First-principles data

Cr2Te3 in R-3 by r2SCAN+rVV10 => maximum atom-resolved spin moment 3.016 Bohr magnetons [experimental value: Cr2Te3 (P-31c): ordered moment = 2.1 μB (for Cr, neutron diffraction)]
manganese chloride in C2/m by rev-vdW-DF2 => maximum atom-resolved spin moment 4.400 Bohr magnetons
AgCrHfS4 in P2/m, +1.6% uniaxial strain along [100], other dimensions held by GGA-PBEsol => maximum atom-resolved spin moment 2.783 Bohr magnetons, strain energy 1.764 meV per atom, applied uniaxial stress (σ > 0 for tension) 1.950 GPa
CdCu3SnSiO8 in R3m, -1% biaxial strain in the (0001) plane by GGA-PBEsol => maximum atom-resolved spin moment 0.600 Bohr magnetons, strain energy 1.201 meV per atom, mean biaxial stress (tension positive) -1.778 GPa
Mn5FeSn2 in Amm2, at 15 GPa by GGA-PBEsol => maximum atom-resolved spin moment 1.533 Bohr magnetons
SrCaScIrO6 in F-43m by GGA-PBEsol (remark: doubtful) => maximum atom-resolved spin moment 0.049 Bohr magnetons
LaYCr2O6 in R3 by GGA-PBEsol => maximum atom-resolved spin moment 2.419 Bohr magnetons, hole conductivity effective mass (directional harmonic mean) 5.035 m_0
barium manganite in P63mc, +0.75% biaxial strain in the (0001) plane by WC => maximum atom-resolved spin moment 2.700 Bohr magnetons [experimental value: unstrained BaMnO3 (hexagonal, P63/mmc): ordered moment = 3 μB (for Mn, 1.8 K)]
Mg3CoCr8O16 in Cm by PBE+U => maximum atom-resolved spin moment 2.940 Bohr magnetons
Hg2TiMnO6 in P4/mmm by GGA-PBE => maximum atom-resolved spin moment 2.590 Bohr magnetons
magnesium manganite in I41/a by r2SCAN0 (remark: not the ground state) => maximum atom-resolved spin moment 3.807 Bohr magnetons
Sr2MnFeO6 in P4/mmm, +0.75% biaxial strain in the (001) plane by GGA-PBEsol => maximum atom-resolved spin moment 2.807 Bohr magnetons, strain energy 1.071 meV per atom, mean biaxial stress (tension positive) 2.478 GPa
NaCoF4 in Cmmm, -1.5% biaxial strain in the (001) plane by GGA-PBEsol => maximum atom-resolved spin moment 3.090 Bohr magnetons, strain energy 2.492 meV per atom, mean biaxial stress (tension positive) -1.466 GPa
CaCuV4O12 in P-1, -0.75% biaxial strain in the (001) plane by DFT-LDA => maximum atom-resolved spin moment 0.000 Bohr magnetons
MgCoGeO4 in Imma by DFT-LDA => maximum atom-resolved spin moment 2.482 Bohr magnetons
Mn3Al4Si2 in C2 by GGA-PBE => maximum atom-resolved spin moment 0.880 Bohr magnetons
BaSrCoF6 in Aea2 by r²SCAN => maximum atom-resolved spin moment 2.750 Bohr magnetons
Cr2VO5 in Cmcm by PBE+U => maximum atom-resolved spin moment 2.950 Bohr magnetons
GdCuPt6O8 in Pm-3 by PBE+U => maximum atom-resolved spin moment 6.840 Bohr magnetons
Rb2LiVO4 in Cmc21 by PBE+U => maximum atom-resolved spin moment 0.000 Bohr magnetons
CsCrTe2O6 in P63mc by r²SCAN => maximum atom-resolved spin moment 2.870 Bohr magnetons
Tl5VF9 in Pmc21 by PBE+U => maximum atom-resolved spin moment 0.990 Bohr magnetons
K2SrNiN6O12 in Fm-3, at 3 GPa by GGA-PBEsol => maximum atom-resolved spin moment 1.357 Bohr magnetons
La3MnO6 in Cmc21 by r²SCAN => maximum atom-resolved spin moment 3.600 Bohr magnetons
manganese dioxide in P42nm, +3% biaxial strain in the (001) plane by r²SCAN => maximum atom-resolved spin moment 2.710 Bohr magnetons, mean biaxial stress (tension positive) 11.78 GPa [experimental value: unstrained MnO2 (rutile, P42/mnm): ordered moment = 2.34 μB (for Mn, neutron scattering)]
Fe2Ge3 in P-4c2, on the lattice of Ru2Ge3 by r²SCAN => maximum atom-resolved spin moment 2.342 Bohr magnetons
Li3RuCo2O6 in C2/m by PBE+U => maximum atom-resolved spin moment 2.610 Bohr magnetons
HgMn2O4 in Fddd by PBE+U => maximum atom-resolved spin moment 3.880 Bohr magnetons
SmB3O6 in C2/c by PBE0 => maximum atom-resolved spin moment 4.895 Bohr magnetons
Os2FeO6 in P21/c by r²SCAN => maximum atom-resolved spin moment 4.020 Bohr magnetons
Na2CoCrO4 in C2/c by r²SCAN => maximum atom-resolved spin moment 2.840 Bohr magnetons
NaCoTi3O8 in Cm by r²SCAN => maximum atom-resolved spin moment 2.920 Bohr magnetons